Computed values

When Hf6TiMnPd4 (I4mm) is calculated with mBEEF (remark: not the ground state; doubtful), the magnetization M is 0.2 μB/atom.
We ran DFT-PBEsol on tetragonal CoPt4Ni3 (I4/mmm) (P = 4.5 GPa) (remark: doubtful) and found that its spin-orbit-induced magnetic anisotropy energy (positive for an easy axis) is 0.667 meV atom⁻¹ and its MCA energy density (+ easy axis, − easy plane) is 8.451 MJ/m³.
When tetragonal MnFe2Si (P4/mmm) is calculated with PET-OMat-S (machine-learned potential), the cell volume per atom is 11 Å3/atom. Experiment gives MnFe2Si (Fm-3m) a volume of 10.92 Å³/atom (diffraction).
We ran DFT-r2SCAN on monoclinic Ag4SnSiS2Te4 (Cm) (uniaxial [010] strain of +3.6%, laterally clamped) and found that its calculated direct band gap is 0.520 eV.
When orthorhombic Rh3PtAl4 (Pmmm) is calculated with DFT-PBEsol, the lowest Γ-point phonon frequency excluding acoustic modes (imaginary reported as negative) is 95.04 1/cm.
When triclinic CuAgN2C2O2 (P-1) is calculated with DFT (LDA), the calculated Eg is 1.6 eV.
We ran DFT-HSE06 on rhombohedral InGeP (R3m) (remark: doubtful: it includes the strain energy of another functional's geometry) and found that its total-energy difference E − E_P63mc is -11.12 meV atom⁻¹.
When tetragonal Y2CoNi4Si3 (P-4m2) (P = 6 GPa) is calculated with DFT-PBEsol, the magnetization M is 0.2 μB/atom.
When monoclinic LaRuPbSi (P21/m) (+2% [010] uniaxial strain) is calculated with PET-OMat-S (machine-learned potential), the strain energy per atom is 3.075 meV atom⁻¹ and the uniaxial stress σ (positive in tension) is 2.133 GPa.
We ran BEEF-vdW on monoclinic SnAu2SbBi2 (Cm) and found that its density of electronic states g(E) within roughly 0.2 eV on either side of the Fermi level is 0.409 states/eV per atom.
We ran EAM (force field) on tetragonal TiCoAgAl (I-4m2) (remark: doubtful: the cell is unstable against strain in DFT) and found that its elastic constant C44 is 62.95 GPa, its isotropic Poisson ratio (VRH) is 0.340, its longitudinal sound velocity vl (polycrystalline) is 5.200 km s⁻¹, its transverse sound velocity vt of the polycrystalline aggregate is 2.562 km s⁻¹ and its elastic Debye temperature θD is 342.2 K.
We ran DFT-PBEsol on InAl3N2P2 (P3m1) and found that its density of electronic states g(E) within roughly 0.2 eV on either side of the Fermi level is 0.086 states/eV per atom.
When tetragonal copper gallium ditelluride (I4/mcm) is calculated with DFT-PBEsol, the cell volume per atom is 22 Å3/atom.
When orthorhombic C4H10N2O4 (P212121) (P = 4 GPa) is calculated with rVV10 (remark: without LO-TO splitting), the ω_max(Γ) is 3425 1/cm.
We ran BEEF-vdW on orthorhombic Ge5Si4C (Imm2) and found that its density of electronic states g(E) within roughly 0.2 eV on either side of the Fermi level is 0.050 states/eV per atom.
When SrGaSiH (P3m1) (-2.4% biaxial strain in the (10-10) plane) is calculated with PBEsol+D3, the strain energy per atom is 7.798 meV atom⁻¹ and the mean in-plane stress (negative in compression) is -3.028 GPa.